DFT results

| Formula | Symmetry | Case | Method | Remark | Result | expt. |
|---|---|---|---|---|---|---|
| BaSr5O2S4 | Cm | - | GGA-PBEsol | - | formation energy per atom -2.30 eV per atom | - |
| ordered Mg₀.₄Zn₀.₆Te | I4/mmm, no. 139 | - | r2SCAN+D3(BJ)-ATM | - | density of electronic states g(E) within roughly 0.2 eV on either side of the Fermi level 0.300 states/eV per atom | - |
| W2Rh | Fd-3m | - | SevenNet-l3i5 (machine-learned potential) | - | K0 334 GPa | - |
| Mg₂BN₂Cl | C2/c, no. 15 | - | r²SCAN | - | volume 14.9 Å^3/atom | Mg2BN2Cl (Pbca): volume = 14.26 Å³/atom (diffraction) |
| Sn₄PbGeSi₂ | Cm, no. 8 | +3% biaxial strain in the (001) plane, other dimensions held | r²SCAN | - | density of electronic states g(E) within roughly 0.2 eV on either side of the Fermi level 0.107 states/eV per atom; elastic strain energy 18.44 meV per atom; mean in-plane stress (negative in compression) 3.056 GPa | - |
| NiAgGaAl | F4̄3m, no. 216 | - | HSE12s | - | theoretical band gap Eg 0.00 eV | - |
| In3Ga2P5 | R3m | - | PET-OMat-S (machine-learned potential) | - | softest optical mode frequency at q = 0 (negative if unstable) 41.12 cm⁻¹; direction-averaged lattice contribution to the thermal conductivity at room temperature 30.80 W/(m K); κph(300 K) perpendicular to the c axis 33.29 W/(m K); isotopically pure lattice thermal conductivity κ_pure at room temperature, averaged over x, y and z 31.30 W/(m K) | - |
| Sc₃Pb | P6₃/mmc, no. 194 | - | DFT-LDA | without LO-TO splitting | top zone-centre optical mode 242 cm⁻¹ | - |
| chalcostibite CuSbS2 | Pnma | at 4 GPa | GGA-PBEsol | without LO-TO splitting | top zone-centre optical mode 372 cm⁻¹ | CuSbS2 (chalcostibite, Pnma): highest zone-centre phonon = 335 cm⁻¹ (film, Raman) |
| BeSe | P4/nmm, no. 129 | - | HSE06+D3(BJ) | - | theoretical band gap Eg 3.51 eV | BeSe (F-43m): band gap = 4.0 eV |
| In3ScO6 | R-3 | - | r²SCAN | without LO-TO splitting | top zone-centre optical mode 672 cm⁻¹ | - |
| InGa₂N₃ | Imm2, no. 44 | - | B1WC | - | theoretical smallest valence-to-conduction band gap at the same k-point 1.756 eV | - |
| ordered AlP₀.₇₅Sb₀.₂₅ | R3m, no. 160 | +1.2% uniaxial strain along [0001] | GGA-PBEsol | without LO-TO splitting | top zone-centre optical mode 428 cm⁻¹ | - |
| HgTe | P4₂/mnm, no. 136 | +1% biaxial strain in the (001) plane | r2SCAN+rVV10 | - | elastic strain energy 1.065 meV per atom; mean in-plane stress (negative in compression) 0.473 GPa | - |
| CsPbIrH₆ | P3m1, no. 156 | - | mBJ | - | theoretical band gap Eg 2.65 eV | - |
| Ti₂Mn₂Ru | R3̄m, no. 166 | - | SCAN+rVV10 | doubtful | magnetization M 0.85 μB per atom | - |